Computed values

## TiSb₂O₆ [P3]
r²SCAN+D4 results
volume: 13.1 Å³/atom

## Cu₂NiO₃ [C2]
r²SCAN results
volume: 9.6 Å³/atom

## lutetium hydride oxide (LuHO) [P4/nmm]
vdW-DF-cx results
volume: 12.5 Å³/atom

## MgPdAs [P63/mmc]
r²SCAN results
volume: 17.3 Å³/atom

## Ba₂CoRuO₆ [P3̄m1]
r²SCAN+U results
volume: 14.0 Å³/atom

## Ra₂FePdO₆ [P2/c]
r²SCAN+U results
volume: 15.4 Å³/atom

## rock-salt erbium monoarsenide
r²SCAN results
volume: 23.7 Å³/atom
lab value: volume 23.54 Å³/atom (diffraction)

## LiNiF₃ [R3c]
r²SCAN+U results
volume: 10.0 Å³/atom

## GdNi₄B [P6/mmm]
r²SCAN results
volume: 12.3 Å³/atom

## W₂Ni₃Be [P6₃/mmc]
GGA-PBE results
volume: 11.8 Å³/atom

## Na₂Ba₂Ir₂O₉ [C2/c]
r²SCAN results
volume: 13.3 Å³/atom

## LiMn₄O₈ [Pm]
r²SCAN+U results
volume: 10.0 Å³/atom
lab value: LiMn4O8 (P213): volume 10.42 Å³/atom (293 K, diffraction)

## LiScS₂ [Cm], spin-paired calculation
r²SCAN results
volume: 17.9 Å³/atom

## CdAlBTe4 [I-4]
HSEsol results
volume: 27.6 Å³/atom

## PtSi2As2 [P21]
r²SCAN+rVV10 results
volume: 18.3 Å³/atom

## potassium tetrachloridoferrate(III) (KFeCl₄) [I4̄]
r²SCAN+U results
volume: 29.5 Å³/atom
lab value: KFeCl4 (P21): volume 29.37 Å³/atom (293 K, diffraction)

## LiAlGeSe₄ [I4̄]
HSEsol results
volume: 24.0 Å³/atom

## K₂NiPdF₆ [P4/nbm]
r²SCAN+U results
volume: 14.0 Å³/atom

## ScCoGeH₂ [P6̄m2]
r²SCAN+rVV10 results
volume: 10.4 Å³/atom

## Sr2CaReO6 [P21/c]
r²SCAN results
volume: 13.8 Å³/atom

## BaMn4GeAs2 [P4/mmm]
r²SCAN results
volume: 21.3 Å³/atom

## Cs5CuN2 [Cmcm]
r²SCAN+rVV10 results
volume: 44.7 Å³/atom

## Hf₂SnO₆ [Pca2₁]
r²SCAN results
volume: 12.1 Å³/atom

## BaPtS [P6₃/mmc]
r²SCAN results
volume: 23.7 Å³/atom